DFT results

Formula & Space group & Case & Method & Remark & Result & lab value \\
\hline
Mg2P2Se6 & R-3 & - & HSE06+D3 & - & formation energy -0.73 eV per atom & - \\
Li$_2$SrSiS$_4$ & I$\bar{4}$2m, no. 121 & - & r2SCAN & - & hydrostatic piezoelectric coefficient 0.0 pC/N; largest piezoelectric shear coefficient 14.9 pC/N; largest coupling of a shear thickness vibration 2.6 % & - \\
Sr$_2$CaC$_3$S & P2$_1$, no. 4 & spin-restricted & r2SCAN & - & formation energy -0.81 eV per atom & - \\
ScReB$_2$ & Pnma, no. 62 & - & PBE & - & magnetic moment 0.00 μB per atom & - \\
Tl2AgScCl6 & C2/m & - & r2SCAN+rVV10 & - & highest vibration at Γ, without the longitudinal shift 306 cm⁻¹; strongest Raman line between 120 and 400 cm⁻¹ 306 cm⁻¹; scattering efficiency of the strongest Raman line between 120 and 400 cm⁻¹ 248.5 10⁻⁹ per cm and steradian; scattering efficiency of all the Raman lines between 120 and 400 cm⁻¹, longitudinal ones aside 512.4 10⁻⁹ per cm and steradian; share of the strongest Raman line between 120 and 400 cm⁻¹ in the area of all above 50 cm⁻¹, longitudinal ones aside 45 % & - \\
Tl$_2$PbS$_2$ & P$\bar{3}$m1, no. 164 & - & optB86b-vdW & - & magnetic moment 0.00 μB per atom & - \\
AuGa5 & I4/mcm & - & PBEsol & - & volume 18.0 Å³ per atom & - \\
Y$_3$Al$_4$SbSe$_{12}$ & Pm, no. 6 & - & r2SCAN+rVV10 & - & magnetic moment 0.00 μB per atom & - \\
NiSiP & P2$_1$3, no. 198 & - & r2SCAN & - & volume 14.0 Å³ per atom & - \\
HfSnS$_3$ & Pnma, no. 62 & - & r2SCAN+rVV10 & - & density 5.52 g/cm³; energy above competing phases -12 meV/atom; cohesive energy 5.18 eV/atom & density = 5.578 g/cm³ (orthorhombic, calculated from X-ray cell) \\
Pt$_3$Ga$_5$As & I$\bar{4}$m2, no. 119 & - & PBEsol & - & magnetic moment 0.00 μB per atom & - \\
Sc$_2$TcAg$_2$ & P4/mmm, no. 123 & - & r2SCAN & - & computed band gap 0.00 eV & - \\
vacancy-ordered double perovskite Cs$_2$PdBr$_6$ & - & - & PET-MAD, harmonic (on a structure that the potential relaxed and DFT didn't) & - & lowest optical phonon at Γ (negative if imaginary) by a learned potential 42 cm⁻¹; highest phonon at Γ without the LO shift by a learned potential 252 cm⁻¹; lowest phonon among the waves that double the cell (negative if imaginary) by a learned potential 21 cm⁻¹; most imaginary phonon (negative, or 0 if there is none) by a learned potential 0 cm⁻¹; top of the phonon spectrum by a learned potential 259 cm⁻¹; mean phonon frequency by a learned potential 99 cm⁻¹ & highest zone-centre phonon = 255 cm⁻¹ (powder, far-infrared ATR peak) \\
ZrNiIr$_2$ & P4/mmm, no. 123 & - & PBEsol & - & resistivity at 300 K of a square wire 8 nm wide 19.4 μΩ cm & - \\
α-HC(NH2)2SnI3 & Amm2 & - & r2SCAN+rVV10 & - & volume 20.6 Å³ per atom & volume = 21.13 Å³/atom (340 K, diffraction) \\
NaLi$_2$Sm$_2$Tl$_4$ & I4/mmm, no. 139 & - & r2SCAN & 4f moments left out & magnetic moment 0.00 μB per atom & - \\
Tl$_3$SbSe$_3$ & P2$_1$3, no. 198 & - & r2SCAN+rVV10 & - & density 7.65 g/cm³; energy above competing phases -12 meV/atom; cohesive energy 2.99 eV/atom & - \\
HCl & P6$_3$/m, no. 176 & - & r2SCAN+D4 & - & density 1.54 g/cm³; energy above competing phases 18 meV/atom & HCl (β, Fm-3m): density = 1.47 g/cm³ (107 K) \\
LaSn & P4/mmm, no. 123 & element: La & PBE & - & field gradient Vzz at La 12.64 10²¹ V/m²; asymmetry η of the gradient at La 0.00; quadrupole coupling of ¹³⁹La 62.97 MHz; frequency of ¹³⁹La's highest NQR line 13.49 MHz & - \\
Y4C4I3 & C2/m & - & r2SCAN+rVV10 & - & density 5.21 g/cm³; energy above competing phases 14 meV/atom; cohesive energy 5.73 eV/atom; states at Fermi level 0.19 per eV per atom & - \\
YbZnGaH & P4/nmm, no. 129 & - & r2SCAN & - & volume 15.1 Å³ per atom & - \\
SrMgC & Pnma, no. 62 & - & HSE06 & - & computed least direct gap 0.72 eV & - \\
In$_3$NbO$_6$ & P312, no. 149 & - & r2SCAN & - & volume 17.3 Å³ per atom & - \\
CsPbF$_3$ & R3m, no. 160 & - & r2SCAN+rVV10 & - & density 6.04 g/cm³; cohesive energy 4.04 eV/atom & CsPbF3 (Pm-3m): density = 6 g/cm³ \\